Computed values

cubic ZnSe, under uniaxial strain of +3% in the [001] direction, other dimensions fixed by r2SCAN (remark: without LO-TO splitting) => highest phonon wavenumber at q = 0 (without LO–TO splitting) 195 cm⁻¹ [lab value: unstrained ZnSe (zincblende, F-43m): highest zone-centre phonon = 207 cm⁻¹ (Raman scattering)]
cinnabar-type CdTe (space group P3121), +1% uniaxial strain along [1-100] by PBEsol (remark: without LO-TO splitting) => highest phonon wavenumber at q = 0 (without LO–TO splitting) 170 cm⁻¹ [lab value: unstrained CdTe (F-43m): highest zone-centre phonon = 141 cm⁻¹ (Raman scattering)]
RbKAuAs (space group No. 11), (010) biaxial strain, ε = -2.25% by HSE06 => calculated energy gap 1.58 eV
ZrNiAl-type LaPdSn, uniaxial [11-20] strain of +1.5% by PBEsol (remark: without LO-TO splitting) => highest phonon wavenumber at q = 0 (without LO–TO splitting) 173 cm⁻¹
MgThI6 (space group No. 162) by SevenNet-l3i5+D3(BJ) (machine-learned potential) => bulk modulus B 10 GPa
Cs2PtH6 (space group No. 225) by HSE06 => volume per atom 20.3 Å3/atom
3R-NbSe2, (0001) biaxial strain, ε = -0.5% by r2SCAN+D3(BJ) => (0001) out-of-plane strain 0.195 %
Sc6WO12 (space group R-3) by MS1 => formation energy -3.42 eV atom⁻¹ [lab value: formation enthalpy = -6577.2 kJ/mol]
Be3ZnS2Se2 (space group No. 160), (0001) biaxial strain, ε = -1.5% by PBEsol => lowest q = 0 optical phonon frequency ν_opt (minus sign if imaginary) 58.20 cm⁻¹, mean high-frequency relative permittivity 6.079, long-wavelength index of refraction (isotropic average) 2.466, birefringence (ne − no) 0.038
wolframite-type GaTaO4 (space group P2/c), +1% uniaxial strain along [100] by MACE-MPA-0 (machine-learned potential) => volume per atom 11.0 Å3/atom
MgZnO2 (space group No. 186), at a pressure of 6 GPa by PET-MAD-S 1.6 (machine-learned potential) => mean κ_lat (T = 300 K) 38.26 W/mK, phonon thermal conductivity perpendicular to the c-axis at 300 K 44.94 W/mK, lattice thermal conductivity κL along c at 300 K 24.92 W/mK, κl,avg (300 K, no isotope scattering) 42.27 W/mK
Al6As5Sb (space group No. 115) by r2SCAN+D3(BJ)-ATM (remark: doubtful) => direction-averaged hole mass mh (harmonic mean) 0.303 m0
In8PAs3Sb4 (space group No. 160) by r2SCAN => formation energy -0.28 eV atom⁻¹
WMoCuPt (space group No. 47) by PBEsol => volume per atom 14.3 Å3/atom
KRbAg2O4 (space group No. 38) by LDA => bulk modulus B 40 GPa
Rh2ZnIn (space group P4/mmm), +1% biaxial strain in the (110) plane by mBEEF => mean density of states in a window of roughly ±0.2 eV centred on EF 0.309 states/eV per atom, average vF 6.656 10⁵ m/s, strain energy per atom 3.376 meV/atom, average in-plane stress (σxx + σyy)/2 (tensile > 0) 3.584 GPa